Co4BaCsAs4 (Cmmm, no. 65) by r2SCAN meta-GGA → formation energy from the elements -0.47 eV/atom
FeNiCs2O4 (I-4, no. 82) by r²SCAN+U → mass density 5.10 g cm⁻³, E_hull (compound itself excluded from the hull) 34 meV/atom
Sr4OCl6 (P63mc, no. 186) by r2SCAN meta-GGA → clamped-ion permittivity ε∞ computed with the r2SCAN functional 2.95
Li2NiAlO4 (P-1) by r²SCAN+U → computed direct band gap 0.91 eV
Na5CuO2S (P4/mmm) by r2SCAN meta-GGA → magnetic moment 0.00 Bohr magnetons per atom
Ni4GeAs3 (P63/mmc, no. 194) by r2SCAN meta-GGA → atomic volume 14.0 Å³/atom
Tl2GeTe2 (R-3m, no. 166) by HSE06 hybrid DFT → computed direct band gap 0.69 eV
Mg4NdTe5 (P-6m2, no. 187) by r²SCAN+rVV10 (remark: 4f moments left out; the magnetic order is undecided) → magnetic moment 0.10 Bohr magnetons per atom
YNiSi (Pnma) by r2SCAN meta-GGA → bulk modulus K 116 GPa
cubic ZrOS by r2SCAN meta-GGA → rigidity modulus 58 GPa, elastic modulus (E) 154 GPa
Hg3Se2Cl2 (I213, no. 199) by r²SCAN+rVV10 → mass density 7.42 g cm⁻³, E_hull (compound itself excluded from the hull) -61 meV/atom, cohesive energy per atom 2.05 eV/atom; vs experimental value: density 7.65 g/cm³ (cubic, X-ray density)
Ir3Hf (P63/mmc, no. 194) by r2SCAN meta-GGA → bulk modulus K 298 GPa; vs experimental value: Ir3Hf (Pm-3m): bulk modulus 279 GPa (powder, high-pressure X-ray diffraction)
IrCs4O4 (C2/m, no. 12) by r2SCAN meta-GGA → mass density 5.86 g cm⁻³, cohesive energy per atom 3.70 eV/atom
La2MgAl2 (Cmmm) by r2SCAN meta-GGA → mass density 4.25 g cm⁻³, cohesive energy per atom 3.68 eV/atom, density of states at the Fermi level 1.09 per eV per atom
lepidocrocite (FeO2H) (Cmc21, no. 36) by r²SCAN+rVV10 → mass density 4.05 g cm⁻³, E_hull (compound itself excluded from the hull) 38 meV/atom, cohesive energy per atom 4.69 eV/atom; vs experimental value: density 3.96 g/cm³ (lepidocrocite, γ, calculated from X-ray cell)
Bi2BaO4 (P63/mmc, no. 194) by r²SCANh → atomic volume 20.4 Å³/atom
Cr2FeTlO8 (C2/m, no. 12) by r²SCAN+U → maximum on-site magnetic moment 3.98 μB, magnetization 0.00 T, energy of the lowest non-ferromagnetic order relative to the ferromagnetic state -6 meV per magnetic atom
K2SiP2 (Ibam) by r2SCAN meta-GGA → formation energy from the elements -0.62 eV/atom
PtNa2I6 (R3, no. 146) by HSE06 hybrid DFT → computed E_gap 1.67 eV
Tl2CuF4 (C2/m) by r2SCAN meta-GGA → maximum on-site magnetic moment 0.74 μB, magnetization 0.00 T, energy of the lowest non-ferromagnetic order relative to the ferromagnetic state -5 meV per magnetic atom
Mn2LiNaN2 (P4mm, no. 99) by r²SCAN+rVV10 → computed E_gap 0.26 eV
VKBr3 (Pnma, no. 62) by r²SCAN+rVV10 → atomic volume 28.4 Å³/atom
Li2PO2N (Cmc21, no. 36) by r2SCAN meta-GGA → mass density 2.64 g cm⁻³, E_hull (compound itself excluded from the hull) -7 meV/atom, cohesive energy per atom 4.89 eV/atom
BiTlCs2 (Fm-3m, no. 225) by r2SCAN meta-GGA → atomic volume 46.9 Å³/atom